Computed values

According to DFT-r2SCAN, C15 Os<sub>2</sub>Th has a density of 17.87 g/cm³, an energy above competing phases of 9 meV/atom, a cohesive energy of 7.64 eV/atom and a states at Fermi level of 0.77 per eV per atom.
At the DFT-HSE06 level, orthorhombic RbKCu<sub>2</sub>H<sub>4</sub> (rubidium potassium copper hydride) (#44) shows a calculated least direct gap of 2.58 eV.
At the DFT-r2SCAN level, CaBe2Ge2-type Pd<sub>2</sub>SrSb<sub>2</sub> shows a share of sunlight that a flat surface absorbs of 39 %, a plasmonic quality −ε1/ε2 at 633 nm of 0.87, a reflectance at 633 nm of 62 %, a transmittance of daylight through a film 10 nm thick of 57 % and a contrast of the reflectance between polarisations at 633 nm of 4 points.
According to r2SCAN+rVV10, cubic ScPdP (scandium palladium phosphide) (#216) has a static dielectric constant of 17.6.
According to DFT-r2SCAN, LiGaGe (P63mc) has a width of the hyperbolic range of photon energy of 0.00 eV, a chroma C* of 7, a lightness L* of 79, a redness a* of -3, a yellowness b* of -6 and a share of sunlight that a flat surface absorbs of 49 %.
At the r2SCAN+rVV10 level, LiIn2Se3I (Cm) shows a formation energy of -0.86 eV/atom.
At the DFT-HSE06 level, orthorhombic CaPbBr<sub>4</sub> (calcium lead bromide) (#18) shows a calculated band gap of 4.21 eV.
At the DFT-HSE06 level, hexagonal indium(II) telluride (InTe) (#194) shows a calculated band gap of 1.01 eV. In the lab, InTe (P63/mmc) shows a band gap of 2.1 eV (film, 1 layer, scanning tunnelling spectroscopy).
According to r2SCAN+rVV10, monoclinic KSbAs (#12) has a volume of 32.4 Å³/atom.
At the DFT-r2SCAN level, AlSnO(BO3) (Pnma) shows a calculated Kane energy of the transition across the least direct gap of 0.00 eV.
According to r2SCAN+rVV10, ZrSeS2 (Pm) has a magnetic moment of 0.00 μB/atom.
At the DFT-r2SCAN level, BaPb(CO3)2 (Pmm2) shows a magnetic moment of 0.00 μB/atom.
At the DFT-r2SCAN level, monoclinic Ba<sub>3</sub>Lu<sub>4</sub>P<sub>6</sub>O<sub>24</sub> (#4) shows a volume of 14.6 Å³/atom.
According to r2SCAN+D4, C3SeCl (P2/c) has a magnetic moment of 0.00 μB/atom.
At the DFT-r2SCAN level, monoclinic palladium diphosphide (PdP<sub>2</sub>) (#15) shows a density of 5.52 g/cm³, an energy above competing phases of -166 meV/atom and a cohesive energy of 4.12 eV/atom. In the lab, it shows a density of 5.631 g/cm³ (NiP2 type, calculated from the unit cell).
According to DFT-r2SCAN, orthorhombic Sn<sub>3</sub>SeS<sub>2</sub> (#62) has a static dielectric constant of 23.9.
According to DFT-r2SCAN, orthorhombic CaHg<sub>5</sub>Zn<sub>2</sub> intermetallic (#71) has a volume of 22.6 Å³/atom.
According to DFT-PBE, Cs3Ag3Sb2 (R-3m) has a calculated band gap of 1.40 eV.
According to DFT-r2SCAN, monoclinic K<sub>3</sub>H<sub>5</sub>P<sub>4</sub>O<sub>14</sub> (#15) has a density of 2.39 g/cm³, an energy above competing phases of -5 meV/atom and a cohesive energy of 4.65 eV/atom.
According to optB86b-vdW, WSBr4 (I4) has a density of 4.87 g/cm³. Experiment gives WSBr4 (P21/c) a density of 5.06 g/cm³ (single crystal, X-ray density, X-ray diffraction).
At the DFT-r2SCAN level, tetragonal NaSn intermetallic (#123) shows a resistivity at 300 K of 18.9 μΩ cm.
At the DFT-r2SCAN level, inverse perovskite PbSr<sub>3</sub>N shows a volume of 29.0 Å³/atom.
According to r2SCAN+rVV10, Rb2BiSbTe4 (R-3m) has a magnetic moment of 0.00 μB/atom.
According to r2SCAN with independent particles and HSE06's gap, at long wavelengths, Sr2SnTe3 (Imm2) (gap: HSE06, wavelength: 589, thickness: 500) has a long-wave refractive index by independent particles of 3.07 and a long-wave birefringence by independent particles of 0.453.